Crystal & Symmetry & Case & observed & Functional & Remark & Result \\
\hline
MoWS$_{2}$Se$_{2}$ & P3m1 & - & - & PBE+D3(BJ) & - & cell parameter a 3.213 Å; c-axis lattice parameter 12.41 Å; volumetric mass density 7.510 g/cc; average nearest-neighbour interatomic distance 2.448 Å; minimum first-shell distance around Mo 2.404 Å; maximum first-shell bond length around molybdenum 2.524 Å \\
NiAg2Al3 & P4/mmm & -0.75% biaxial strain in the (001) plane & - & DFT-PBE & - & D(E) averaged from about 0.2 eV below to about 0.2 eV above E$_{F}$ 0.309 states/eV per atom; E(ε) − E(0) 0.265 meV/atom; average in-plane normal stress (+ tensile, − compressive) -0.262 GPa \\
AlAgTe2 & P-421m & - & - & DFT (LDA) & - & D(E) averaged from about 0.2 eV below to about 0.2 eV above E$_{F}$ 0.128 states/eV per atom \\
MoWTe$_{4}$ & P$\bar{6}$m2 & - & - & PET-MAD-S 1.6+D3(BJ) (machine-learned potential) & without LO-TO splitting & ω$_{max}$(Γ) 285 cm⁻¹ \\
Al$_{2}$Cr$_{2}$Rb$_{2}$O$_{7}$ & P$\bar{3}$m1 & - & - & PBE+U & - & atomic volume 21.0 Å³/atom \\
ferroelectric LiTaO3 & R3c & +3.6% biaxial strain in the (0001) plane & - & DFT-PBE & doubtful & m$_{e}$* 1.03 m₀ \\
cubic barium difluoride & - & - & band gap 10.5 eV & PBEsol0 & - & calculated E$_{g}$ 9.28 eV \\
SnCdSe2 & P4/mmm & +2.4% uniaxial strain along [001] & - & MS2 & - & atomic volume 24.9 Å³/atom \\